MgSrSi (Pnma), gap: HSE06, wavelength: 589, thickness: 500 | an independent-particle absorption spectrum (r2SCAN, shifted to HSE06's gap) | calculated absorption onset offset E_onset − E_g: 0.21 eV | spread in the absorption edge across light polarizations: 0.73 eV | α(589 nm): 50.55 per μm | photovoltaic efficiency limit for an absorber thickness of 500 nm: 6.4 % | refractive index at a wavelength of 589 nm: 4.40 | birefringence at 589 nm: 0.391
calcium niobium oxynitride (I4cm) | r2SCAN | calculated band gap: 1.82 eV; vs experiment: CaNbO2N (alloy, Pnma): band gap = 2.1 eV (optical absorption edge)
potassium niobate (Pnma) | PBEsol | density ρ: 4.66 g/cm^3; vs experiment: KNbO3 (orthorhombic, Amm2): density = 4.617 g/cm³
LiSbSe2 (Cm) | r2SCAN | density ρ: 4.87 g/cm^3 | energy relative to the most stable decomposition products: 9 meV atom⁻¹ | cohesive energy (E_coh): 3.00 eV per atom
SiICl (P21/m) | the Bethe-Salpeter equation (on r2SCAN's bands) | E_b^BSE (lowest singlet exciton): 0.752 eV | splitting between the lowest singlet and the lowest bright exciton: 0.000 meV | total oscillator strength of the first bright excitonic transition: 0.51 per nm³ | polarization-maximized oscillator strength of the lowest bright excitonic transition: 1.5 per nm³ | singlet–triplet energy gap ΔE_ST: 102.7 meV
ZrCuTe2 (Pm) | r2SCAN+rVV10 | E_f: -0.61 eV per atom
SnOBr2 (Immm) | r2SCAN+rVV10 | magnetization M: 0.00 μB per atom
HfMo2O8 (P4/nnc) | r2SCAN | high-frequency dielectric constant ε_∞: 3.88 | lowest zone-center optical phonon frequency: 101 cm^-1 | max. Gamma-point phonon frequency (incl. LO/TO splitting): 992 cm^-1
AgLi10N3 (P-6m2) | r2SCAN+rVV10 | density ρ: 2.05 g/cm^3 | cohesive energy (E_coh): 2.80 eV per atom | DOS at E_F: 0.001 per eV per atom
palladium silicide (P-62m) | r2SCAN, from the optical spectrum | conduction-electron plasma energy: 4.51 eV; vs experiment: plasma energy = 2.8 eV (Drude fit to optical constants)
Ta2O3F4 (P4/m) | r2SCAN | mean atomic volume: 16.8 Å3/atom
FeP4 (C2221) | r2SCAN, of the electrons alone | n: 4.156 | n_max − n_min: 0.208
Ti8Nd8O19Se9 (Pm) | r2SCAN, of the electrons alone, at long wavelengths | n: 2.680 | n_max − n_min: 0.240
sodium metasilicate (Cmc21) | r2SCAN, static, by perturbation theory | static Kurtz–Perry coefficient d_KP: 0.07 pm/V | static-limit second-order nonlinear coefficient d for identical polarisations at the optimum orientation: 0.15 pm/V
ordered KTe0.5Se1.5 (Pnma) | r2SCAN+rVV10 | density ρ: 3.61 g/cm^3 | energy relative to the most stable decomposition products: 62 meV atom⁻¹ | cohesive energy (E_coh): 2.85 eV per atom
orthorhombic Ca2Si (Pnma) | HSE06 | calculated direct band gap: 0.72 eV | density ρ: 2.16 g/cm^3 | energy relative to the most stable decomposition products: -37 meV atom⁻¹; vs experiment: band gap = 0.9 eV (298 K), density = 2.17 g/cm³ (PbCl2 type)